formula, space group, system, method, remark, highest optical phonon frequency at Γ [cm^-1], observed
δ-titanium(II) hydride, Fm-3m, -, PBE, without LO-TO splitting, 1286, -
Ga3Se2S, Cm, -, PET-OMAD-S+D3(BJ) (machine-learned potential), without LO-TO splitting, 338, -
RuCoSn2, P6/mmm, -, MACE-MPA-0 (machine-learned potential), without LO-TO splitting, 249, -
NaLaZr2O6, Cm, -, SevenNet-0 (machine-learned potential), without LO-TO splitting, 744, -
CuAu2Sb2, I4/mmm, -, PET-MAD-S 1.6 (machine-learned potential), without LO-TO splitting, 183, -
TaVGe2, R-3m, -, PET-OMat-S (machine-learned potential), not the ground state; without LO-TO splitting, 270, -
ScAlO3, R3c, "-3.6% uniaxial strain along [0001], other dimensions held", PBEsol, without LO-TO splitting, 741, -
indium orthovanadate (InVO4), I41/amd, -, PBEsol, without LO-TO splitting, 908, InVO4 (Cmcm): highest zone-centre phonon 918 cm⁻¹ (Raman)